Compound, Space group, Method, Magnetic moment per atom [μB/atom], lab value
BiMnO3 (bismuth manganite), C2/c, PBE, 0.80, "saturation moment per atom 0.784 μB (monoclinic distorted perovskite, magnetization)"
orthorhombic iron ditelluride, -, r2SCAN+rVV10, 0.00, -